- Sr<sub>2</sub>MnO<sub>4</sub> in I4/mmm, tetragonal, gap: G0W0, wavelength: 248, period: 100, width: 30, height: 150: r2SCAN with the gap of VASP's G0W0@r2SCAN, with independent particles film n at 248 nm 2.40, thin-film extinction coefficient (k) at λ = 248 nm 1.04
- Ca2Pd4As3 in I-4m2: anisotropic Eliashberg theory in PBEsol T<sub>c</sub> obtained by solving the anisotropic Eliashberg equations 2.1 K
- Mn<sub>2</sub>CoB<sub>2</sub> in Cmmm, orthorhombic, (111) face: r²SCAN specific surface energy 2.5 J m-2
- Ni<sub>4</sub>SiB in P2<sub>1</sub>/m, monoclinic: r²SCAN density 7.71 g/cc, decomposition energy ΔE<sub>d</sub> (compound minus competing phases) 60 meV per atom, cohesive energy E<sub>c</sub> 5.27 eV atom⁻¹, N(E<sub>F</sub>) 0.32 per eV per atom
- AuSb in P6<sub>3</sub>/mmc, hexagonal, (10-10) face: r2SCAN+rVV10 E<sub>vac</sub> − E<sub>F</sub> 4.5 eV
- Ho2Mg in Cmcm, (131) surface: r2SCAN+rVV10 specific surface energy 1.2 J m-2
- Bi<sub>2</sub>Mo<sub>2</sub>O<sub>9</sub> in Pbcn, orthorhombic: PBEsol, on the structure from r2SCANh, of the electrons alone, at long wavelengths n (PBEsol) 2.479, PBEsol-calculated refractive-index anisotropy Δn 0.218
- Y<sub>4</sub>InN<sub>3</sub> in P6<sub>3</sub>/mmc, hexagonal: r²SCAN (remark: without scattering by electrons; metallic, and in good metals electrons carry most of the heat; the lattice part leaves out scattering by electrons, so may be too high) electronic heat conductivity λ<sub>e</sub> at 300 K by the Wiedemann–Franz–Lorenz law 25.00 W m⁻¹ K⁻¹, a-axis lattice thermal conductivity at 300 K (r2SCAN, phonon BTE) 7.83 W m⁻¹ K⁻¹, lattice thermal conductivity along the b axis at 300 K (BTE, r2SCAN) 7.83 W m⁻¹ K⁻¹, phonon thermal conductivity along the c axis at 300 K from r2SCAN Boltzmann transport calculations 3.46 W m⁻¹ K⁻¹, isotopically pure average lattice thermal conductivity at 300 K (r2SCAN, BTE) 6.38 W m⁻¹ K⁻¹, maximum directional lattice thermal conductivity at 300 K from the Boltzmann transport equation with r2SCAN 7.83 W m⁻¹ K⁻¹
- La<sub>4</sub>CoSn in C2/m, monoclinic, (010) face: r²SCAN E<sub>vac</sub> − E<sub>F</sub> 3.0 eV
- Y<sub>2</sub>CH<sub>2</sub> in P-3m1, trigonal: r2SCAN, for the best-conducting or the mean polarisation threshold energy for interband transitions to give ε″ = 1 (most conductive or averaged polarisation) 0.80 eV
- Nb<sub>2</sub>V<sub>3</sub>Si<sub>4</sub> in P2<sub>1</sub>/c, monoclinic, (102) face: r²SCAN specific surface energy 2.2 J m-2
- TaFeGe in Pnma, (112) surface: r²SCAN E<sub>vac</sub> − E<sub>F</sub> 4.5 eV
- KBi<sub>5</sub>S<sub>8</sub> in Cm, monoclinic: r2SCAN+rVV10 formation energy from the elements -0.5 eV atom⁻¹
- scheelite-type CaMoO<sub>4</sub>: r²SCAN calculated Kane energy E<sub>P</sub> of the lowest direct interband transition 0.00 eV, calculated absorption onset relative to the band gap 0.29 eV
- Ba<sub>2</sub>VSi<sub>2</sub>O<sub>8</sub> in P4bm, tetragonal: r2SCAN+U density 4.47 g/cc, decomposition energy ΔE<sub>d</sub> (compound minus competing phases) -11 meV per atom
- MnFe<sub>4</sub>B<sub>2</sub>P in I4/mcm, tetragonal: r²SCAN magnetic moment per atom 1.4 μB per atom; vs lab value: MnFe4B2P (alloy, tetragonal Cr5B3 type, I4/mcm): saturation moment per atom = 0.9387 μB (5 K, SQUID magnetometry)